Calculated properties

We ran PBE on the (110) surface plane of beta-YDS (10.7 Å film) and found that its E_vac − E_CBM is 2.1 eV. When the (100) surface plane of tetragonal hafnium dioxide (7.2 Å film) is calculated with LDA, the E_vac − E_CBM is 2.5 eV. Measurements on HfO2 (phase not stated) find an electron affinity of 2.5 eV. When a free-standing 2D crystal of ordered Hf0.4Zr0.6S2 in C2/m, No. 12 (2 layers) is calculated with r²SCAN, the E_vac − E_CBM is 5.3 eV. We ran PBEsol on the (110) surface plane of zinc-blende boron monophosphide (9.6 Å film) and found that its E_vac − E_CBM is 5.2 eV. We ran rVV10 on the (11-20) surface of Cd2SSe in P3m1 (8.4 Å film) and found that its E_vac − E_CBM is 4.4 eV. When the (001) surface plane of TiO2 (titania) in Pnma, No. 62 (9.0 Å film) is calculated with PBEsol, the E_vac − E_CBM is 4.0 eV. Experimentally, TiO2 (phase not stated) has an electron affinity of 4.1 eV (from conduction band minimum versus vacuum). When a sheet of Bi6Sb2SeS11 is calculated with HSE06@PBE (remark: doubtful), the E_vac − E_CBM is 5.0 eV. When the (0001) surface plane of A-type scandium(III) oxide (11.1 Å film) is calculated with PBEsol, the E_vac − E_CBM is 3.2 eV. When the (11-20) surface of CdAs2O6 in P-31m (7.3 Å film) is calculated with AM05, the E_vac − E_CBM is 5.9 eV. When the (001) surface plane of orthorhombic lead difluoride (11.7 Å film) is calculated with PBE, the E_vac − E_CBM is 2.2 eV. When a free-standing 2D crystal of PtAsF in P3m1, No. 156 (1 layer) is calculated with rev-vdW-DF2 (remark: doubtful), the E_vac − E_CBM is 4.3 eV. We ran LDA on a free-standing 2D crystal of WSSe in P-3m1, No. 164 (2 layers) and found that its E_vac − E_CBM is 3.4 eV. We ran HSE06 on a free-standing 2D crystal of BN (boron nitride) in P-6m2, No. 187 (3 layers) and found that its E_vac − E_CBM is 0.8 eV. In experiments on BN (cubic, F-43m), the electron affinity is -0.3 eV. When the (10-10) surface plane of wurtzite zinc(II) oxide in P63mc, No. 186 (5.7 Å film) is calculated with LDA, the E_vac − E_CBM is 5.0 eV. In the lab, it shows an electron affinity of 4.6 eV ((10-10) face). We ran PBE on the (11-20) surface of GaAlSb2 in R3m (8.6 Å film) and found that its E_vac − E_CBM is 3.9 eV. We ran PBE on the (11-20) surface plane of ordered Sc0.5Ga0.5N in P3m1, No. 156 (10.2 Å film) and found that its E_vac − E_CBM is 2.5 eV.